First-principles data

PBEsol run on trigonal Fe₂Mn (0001) surface in #164, 11.9 Å film (remark: doubtful) finished: total magnetic moment per atom = 1.35 μ_B/atom
PBE run on titanium trialuminide, (100)-oriented film, about 10 Å thick, with Co for the outermost Al finished: total magnetic moment per atom = 0.02 μ_B/atom
r²SCAN run on tetragonal CrN₅Nb₄ (001) surface in #139, 11.0 Å film (remark: not the ground state) finished: total magnetic moment per atom = 0.32 μ_B/atom
LDA run on fcc nickel finished: total magnetic moment per atom = 0.60 μ_B/atom [experiment: saturation moment per atom = 0.6 μB (fcc)]
WC run on rhombohedral CoNiPd₂ in #160 finished: total magnetic moment per atom = 0.81 μ_B/atom
LDA (VWN) run on L12 FePd₃ in #221 finished: total magnetic moment per atom = 1.07 μ_B/atom [experiment: saturation moment per atom = 1.1 μB (magnetic induction)]
PBE run on iron rhodium, (110)-oriented film, about 8 Å thick, with Mg for the outermost Fe finished: total magnetic moment per atom = 1.15 μ_B/atom
PBEsol run on Fe3Co in Cmmm, (010) surface, 6.0 Å film finished: total magnetic moment per atom = 2.45 μ_B/atom
PBE run on bcc iron (001) surface in #229, 5.7 Å film finished: total magnetic moment per atom = 2.73 μ_B/atom
r²SCAN run on orthorhombic manganese phosphide (001) surface in #62, 8.7 Å film finished: total magnetic moment per atom = 1.02 μ_B/atom
LDA run on cubic CoTi in #221 (remark: doubtful) finished: total magnetic moment per atom = 0.00 μ_B/atom
PBEsol run on rhombohedral FeNi (101̄0) surface in #166, 5.7 Å film finished: total magnetic moment per atom = 1.72 μ_B/atom
WC run on cubic Ag₃Co in #221 finished: total magnetic moment per atom = 0.37 μ_B/atom
PBE run on FeCoNi in P3m1 finished: total magnetic moment per atom = 1.64 μ_B/atom [experiment: Fe0.3333Co0.3333Ni0.3333 (alloy, Fm-3m): saturation moment per atom = 1.7 μB (5 K, SQUID magnetometry)]
PBEsol run on cubic iron monoaluminide (110) surface in #221, 8.2 Å film finished: total magnetic moment per atom = 0.72 μ_B/atom
r²SCAN run on BaSrSbVO6 in F-43m finished: total magnetic moment per atom = 0.20 μ_B/atom
r²SCAN run on Ni₃Pd, (110)-oriented film, about 8 Å thick ({111} on the underlying cubic axes), with In for the outermost Pd finished: total magnetic moment per atom = 0.51 μ_B/atom
PBE run on L12 Fe3Ga in Pm-3m finished: total magnetic moment per atom = 1.76 μ_B/atom
rev-vdW-DF2 run on Ag2Cr3SeS5Te in P3 finished: total magnetic moment per atom = 0.17 μ_B/atom
PBEsol run on ThCo2As2 in P4/nmm, (100) surface, 8.3 Å film finished: total magnetic moment per atom = 0.10 μ_B/atom
r²SCAN run on Mn9InGa2 in P-62m finished: total magnetic moment per atom = 2.14 μ_B/atom
PBEsol run on Ti3Cr2N5 in C2/m finished: total magnetic moment per atom = 0.38 μ_B/atom
PBEsol run on rhombohedral CCrNTi (112̄0) surface in #160, 7.4 Å film (remark: not the ground state) finished: total magnetic moment per atom = 0.19 μ_B/atom
LDA run on Pt2Ni, (0001) film, about 13 Å thick ({111} on the underlying cubic axes) finished: total magnetic moment per atom = 0.49 μ_B/atom
r²SCAN run on rhombohedral In₃O₆Ti in #146 finished: total magnetic moment per atom = 0.06 μ_B/atom
LDA run on L12 Ni₃Pt in #221 finished: total magnetic moment per atom = 0.56 μ_B/atom [experiment: saturation moment per atom = 0.38 μB (Cu3Au type (L1_2), ordered, annealed, ordered; extrapolated to 0 K)]
WC run on NiCu5, (010) film, about 11 Å thick, with Fe for the outermost Cu finished: total magnetic moment per atom = 1.01 μ_B/atom
LAK run on B2 FeCo in Pm-3m finished: total magnetic moment per atom = 2.43 μ_B/atom [experiment: saturation moment per atom = 2.5 μB (ordered CsCl type, 298 K, atomically ordered, approximate value)]
PBE run on CuCdSn2O6 in R3 (remark: doubtful: a missing or small moment may come from starting with too little spin, or none) finished: total magnetic moment per atom = 0.00 μ_B/atom
HSE06 run on Na2NiAlF7 in Imma finished: total magnetic moment per atom = 0.18 μ_B/atom [experiment: saturation moment per atom = 0.0136 μB (spontaneous moment, extrapolated to 0 K, magnetisation)]
LDA run on tetragonal FeNi₃ in #139 finished: total magnetic moment per atom = 1.09 μ_B/atom [experiment: Fe0.25Ni0.75 (Pm-3m): saturation moment per atom = 1.22 μB (single crystal, 300 K, atomically ordered, volume magnetization)]
WC run on L12 Fe₃Ni finished: total magnetic moment per atom = 1.77 μ_B/atom